formula, symmetry, system, experiment, functional, remark, calculated band gap [eV]
1T-SnSe2, P-3m1, -, "band gap = 1.2 eV (300 K, optical absorption)", B3LYP, it relaxed far from the starting structure, 1.86
wurtzite MgTe, -, r2SCAN+rVV10 optimized structure, "band gap = 3.49 eV (β, wurtzite, direct)", r2SCAN0, -, 4.42
Ba3Er2P4S16, Pbcn, -, -, vdW-DF-cx, 4f levels left out, 2.25
Ba2YGaTe5, Cmc21, r2SCAN+rVV10 optimized structure, "band gap = 1.08 eV (powder, diffuse reflectance)", B3LYP, -, 1.42
BaLa2In2S7, Pbam, -, -, B3LYP, -, 2.68
KY(TeO3)2, Pnma, structure relaxed at the r²SCAN level, -, r2SCANh, -, 4.14
HgIn2S4, Fd-3m, structure relaxed at the r²SCAN level, band gap = 2.0 eV (spinel), G0W0 from r2SCAN, -, 1.55
1T-GeI2, -, -, band gap = 2.59 eV (optical measurement), r2SCAN0, -, 3.45